Calculated properties

Ti₃CaO₇ (Pnma) | r²SCAN+rVV10 | volume 12.6 Å³/atom
GaNi₃Sc₄ (R-3m) | r²SCAN | volume 16.4 Å³/atom
Ba5Zn3Ga2Pb (P-6m2) | r²SCAN | volume 31.7 Å³/atom
Th6Cd23 (Fm-3m) | r²SCAN | volume 23.8 Å³/atom
CoCdP₂O₇ (C2) | r²SCAN+U | volume 11.5 Å³/atom
HgCu₂Nd₂ (P4/mbm) | rev-vdW-DF2 | volume 22.3 Å³/atom
nitratine (NaNO3) (R-3c) | r²SCAN+rVV10 | volume 11.8 Å³/atom [experimental value: volume 12.50 Å³/atom (diffraction)]
SrCaMnP₂O₈ (P-1) | r²SCAN+U | volume 12.9 Å³/atom
LiNiVO4 (P4122) | r²SCAN+U | volume 9.8 Å³/atom
Zr₃Cu₃Te₈ (R-3m) | r²SCAN | volume 28.1 Å³/atom
MgKAsO₄ (Pna2₁) | r²SCAN | volume 15.9 Å³/atom
Sn₂Li₂S₃ (C2/m) | r²SCAN | volume 21.9 Å³/atom